Computed values

1. HfIrSi$_{5}$ in P4/mmm: PET-MAD-S 1.6 (machine-learned potential) (remark: without LO-TO splitting) highest phonon wavenumber at q = 0 (without LO–TO splitting) 346 cm⁻¹
2. Cd$_{2}$AuZn$_{3}$ in R$\bar{3}$m, +1% biaxial strain in the (0001) plane: GGA-PBEsol mean atomic volume 17.0 Å³/atom
3. Ge3P4 in P-43m: r²SCAN bulk modulus B$_{0}$ 63 GPa
4. CrCo$_{4}$Ga$_{3}$ in P4/mmm, at 8 GPa: PBEsol+DMFT largest persistent d-electron local moment in the paramagnet 1.679 Bohr magnetons, maximum instantaneous local moment of a d shell 2.519 Bohr magnetons
5. Ca$_{2}$MnO$_{3}$Br in P4/nmm: LDA (remark: not the ground state) magnetization M 0.57 μB per atom
6. CuBSeS in P$\bar{4}$: SCAN (remark: doubtful: it includes the strain energy of another functional's geometry) enthalpy of formation -0.31 eV per atom
7. Cd$_{5}$SeTe$_{4}$ in I$\bar{4}$: GGA-PBEsol (remark: without LO-TO splitting) highest phonon wavenumber at q = 0 (without LO–TO splitting) 176 cm⁻¹
8. LuAl$_{2}$CNO in R$\bar{3}$m: MACE-MPA-0+D3(BJ) (machine-learned potential) bulk modulus B$_{0}$ 189 GPa
9. InMgTiCl6 in P312: TASK magnetization M 0.11 μB per atom
10. C$_{18}$H$_{10}$I$_{2}$N$_{2}$ in P2$_{1}$/c: r2SCAN+D3(BJ) mean atomic volume 11.3 Å³/atom
11. KLaO2 in P63/mmc, at 10 GPa: PET-OMat-S (machine-learned potential) bulk modulus B$_{0}$ 102 GPa
12. InGa$_{3}$Sb$_{3}$As in R3m, -1% uniaxial strain along [11-20]: HSE calculated band-gap energy 0.53 eV
13. L12 PdCu$_{3}$ in Pm$\bar{3}$m, +2% uniaxial strain along [001]: GGA-PBEsol DOS near E$_{F}$ (about ±0.2 eV) 0.382 states/eV per atom, mean Fermi speed 6.881 10⁵ m/s, E$_{strained}$ − E$_{unstrained}$ 1.531 meV atom⁻¹, uniaxial normal stress (compression negative) 2.129 GPa
14. cubic FeRbCl₃ in Pm3̄m, uniaxial strain ε = -1.5% along [001]: PBEsol+SOC maximum site-projected spin moment 3.293 Bohr magnetons, maximum absolute m$_{orb}$ over all atomic sites 0.242 Bohr magnetons; vs experimental value: unstrained FeRbCl3 (P63/mmc): ordered moment = 2 μB (for Fe, 1.6 K, neutron powder diffraction)
15. YScAu$_{2}$Si$_{2}$ in P3m1, at 12 GPa: mBEEF mean atomic volume 17.2 Å³/atom
16. CH$_{3}$SiNO in Pnma, at 2 GPa: LDA calculated band-gap energy 5.25 eV